[PBEsol] Cs₂CaTe₂ (Ibam): lowest optical phonon at the zone centre (negative if imaginary) = 32.56 cm⁻¹, mean electronic relative permittivity = 4.051, long-wavelength refractive index (mean over directions) = 2.013
[r2SCAN] GeSi3 (Cc): density of states within about 0.2 eV of the Fermi level = 0.061 states/eV per atom
[optB88-vdW] 9R-BaRuO₃, uniaxial strain ε = -3.6% along [112̄0] (remark: doubtful: the average over energy may be far from the value at the Fermi level itself, and can even change the other way): density of states within about 0.4 eV of the Fermi level = 0.614 states/eV per atom
[r²SCAN+D3(BJ)] Ag₂RaSiS₄ (I4̄2m) (remark: without LO-TO splitting): top optical phonon = 514 cm⁻¹
[BEEF-vdW] TaCr₂ (Fd3̄m), uniaxial strain ε = -1% along [111]: density of states within about 0.2 eV of the Fermi level = 1.037 states/eV per atom, energy relative to the unstrained cell = 1.047 meV/atom, uniaxial stress, positive in tension = -2.358 GPa
[optB86b-vdW] AcF₂I (P3̄m1), uniaxial strain ε = -2.4% along [11̄00]: volume = 23.7 Å³ per atom
[MACE-MPA-0 (machine-learned potential)] Sc₂ZrAg₃ (P4/mmm): energy of formation = -0.18 eV per atom
[PET-OMAD-S (machine-learned potential)] SrPd₂GeP (I4mm) (remark: without LO-TO splitting): top optical phonon = 267 cm⁻¹
[PET-MAD-S 1.6 (machine-learned potential)] Nb₃Mo (Fm3̄m): energy of formation = -0.03 eV per atom
[PET-OMat-S (machine-learned potential)] Ta₄GaInC₂ (P6̄m2): energy of formation = -0.49 eV per atom
[DD-RSH-CAM] Ruddlesden-Popper Ba₂SnO₄ (I4/mmm), (001) biaxial strain, ε = -0.8%: theoretical smallest direct gap = 6.140 eV
[PET-OMat-S (machine-learned potential)] Sc₂Ni₂Sn (Cmmm): lowest optical phonon at the zone centre (negative if imaginary) = 104.6 cm⁻¹
[PET-OMAD-S (machine-learned potential)] Al₂B₄N₅P (R3): bulk modulus = 206 GPa
[HISS] PtNi (R-3m), on the lattice of CuNi: theoretical band gap = 0.00 eV [expt.: unstrained Pt0.5Ni0.5 (alloy, disordered fcc, Fm-3m): band gap 0 eV (a metal, no gap)]
[r2SCAN] low cristobalite (SiO₂) (remark: without LO-TO splitting): top optical phonon = 1203 cm⁻¹ [expt.: highest zone-centre phonon 1196 cm⁻¹ (powder, infrared spectroscopy)]
[HSE06] HfSn₃S₇Se (P3m1): theoretical smallest direct gap = 2.077 eV, hole mass (harmonic mean over directions) = 0.519 m_e
[rSCAN] W₃Si₄ (I4/mmm) (remark: doubtful: it includes the strain energy of another functional's geometry): energy of formation = -0.26 eV per atom
[r²SCAN+D3(BJ)-ATM] LuTaO₄ (C2/m): energy of formation = -3.47 eV per atom
[vdW-DF-cx] Pd7PtIn4 (P-1) (remark: doubtful: it includes the strain energy of another functional's geometry): energy of mixing from Pd2In and Pt2In in the C2/m structure = 1.122 meV/atom
[PBEsol] CdBeZn₂S₄ (P3m1), shear strain of +6.75% between the [11̄00] and [0001] directions: theoretical smallest direct gap = 1.752 eV
[r2SCAN] RuPt₂ (Cmcm): density = 18.45 g/cm³, mean distance to the nearest neighbour = 2.671 Å, lattice constant a = 8.215 Å, lattice constant b = 4.728 Å, lattice constant c = 4.553 Å, mean distance from the Pt site to its 12 nearest neighbours = 2.758 Å
[PBEsol] BaCaAuAg (F4̄3m): elastic Debye temperature = 137.9 K
[r2SCAN] MgHfO3 (R3c): lowest optical phonon at the zone centre (negative if imaginary) = 159.9 cm⁻¹, mean lattice thermal conductivity at 300 K = 12.20 W/(m K), lattice thermal conductivity across the c axis at 300 K = 11.54 W/(m K), mean lattice thermal conductivity at 300 K with a single isotope of each element = 12.30 W/(m K)
[PET-OMAD-S (machine-learned potential)] Hf₂O (P3̄m1): volume = 15.0 Å³ per atom
[PBEsol] BeCd₃Te₄ (P3m1): volume = 31.1 Å³ per atom
[MACE-MPA-0+D3(BJ) (machine-learned potential)] Li₃H₃I₂ClBr₃ (Cm), (001) biaxial strain, ε = +0.5%: volume = 24.9 Å³ per atom
[HSE06] CSi₂Ge₃ (Imm2): energy of formation = 0.32 eV per atom
[vdW-DF3-opt1] Na₂LiP (P6₃/mmc): volume = 19.8 Å³ per atom
[PET-OMat-S (machine-learned potential)] MoB₂ (P6₃/mmc): shear modulus (Hill average) = 216.3 GPa, Young's modulus (Hill average) = 525.9 GPa, elastic constant C11 = 583.1 GPa, elastic constant C12 = 140.0 GPa, elastic constant C13 = 176.6 GPa, elastic constant C33 = 628.2 GPa [expt.: MoB2 (phase not stated): Young's modulus 569 GPa]
[PET-OMAD-S (machine-learned potential)] Na₂ZnGeSeS₃ (Cm): bulk modulus = 38 GPa
[r2SCAN] VMoGe₄ (C2/m): mean distance from Ge to its 10 nearest neighbours = 2.709 Å
[PBEsol] Pb₂Ge₂SeTe₃ (R3̄m) (remark: doubtful: the gap is so narrow that the bands may be crossed or inverted): theoretical smallest direct gap = 0.134 eV